Q: What does DFT (PBEsol) give for NbTaNa<sub>2</sub>O<sub>6</sub> (space group R3) (remark: doubtful: the result may have an error that comes from the set-up or the analysis)?
A: The electron effective mass is 0.69 m_e.

Q: What does DFT (PBE) give for Cd<sub>3</sub>MgSe<sub>2</sub>S<sub>2</sub> (space group P-42m) (2/2 superlattice)?
A: The electron effective mass is 0.13 m_e.

Task: estimate the DFT (PBEsol) result for HgZnSiSe4 (space group I-4).
Answer: electron effective mass 0.13 m_e

Task: estimate the DFT (PBEsol) result for In<sub>2</sub>GaScO<sub>6</sub> (space group P-6m2) (1/1 superlattice).
Answer: electron effective mass 0.24 m_e

Q: What does DFT (PBE) give for ZnMgSi<sub>2</sub>O<sub>6</sub> (space group P2/m) (2/2 superlattice)?
A: The electron effective mass is 0.38 m_e.

Task: estimate the DFT (PBEsol) result for LaLuY2O6 (space group P3m1) (1 + 1 superlattice) (remark: doubtful).
Answer: electron effective mass 1.66 m_e

Task: estimate the DFT-LDA result for ZnMgSr<sub>2</sub>F<sub>8</sub> (space group P4/mmm) (1/1 superlattice).
Answer: electron effective mass 0.59 m_e

Task: estimate the DFT (PBEsol) result for ZrSnS3Te (space group P1) (1 + 1 superlattice).
Answer: electron effective mass 0.97 m_e

Q: What does r2SCAN meta-GGA give for ZnGeAsP (space group I2<sub>1</sub>2<sub>1</sub>2<sub>1</sub>) (1/1 superlattice) (remark: doubtful)?
A: The electron effective mass is 0.21 m_e.

Task: estimate the PBE+D3(BJ) result for Mo<sub>2</sub>S<sub>2</sub>TeSe (space group R3m) (1/1 superlattice).
Answer: electron effective mass 0.54 m_e

Q: What does DFT (PBE) give for tetragonal perovskite lead(II) titanate (remark: doubtful)?
A: The electron effective mass is 1.05 m_e.

Q: What does SCAN give for SnPbF<sub>2</sub>I<sub>2</sub> (space group P4mm)?
A: The electron effective mass is 0.38 m_e.

Task: estimate the DFT-LDA result for rock-salt AgCl (space group Fm-3m).
Answer: electron effective mass 0.25 m_e
In the lab, it shows an electron mass of 0.302 m_e.

Task: estimate the r2SCAN meta-GGA result for CdMg3Se2S2 (space group Pm) (2 + 2 superlattice).
Answer: electron effective mass 0.23 m_e

Q: What does DFT (PBE) give for VAl<sub>2</sub>SbO<sub>8</sub> (space group P3m1) (1/1 superlattice)?
A: The electron effective mass is 0.97 m_e.

Task: estimate the DFT (PBE) result for Pb<sub>2</sub>SiGeC<sub>4</sub> (space group P3m1) (2/2 superlattice).
Answer: electron effective mass 0.07 m_e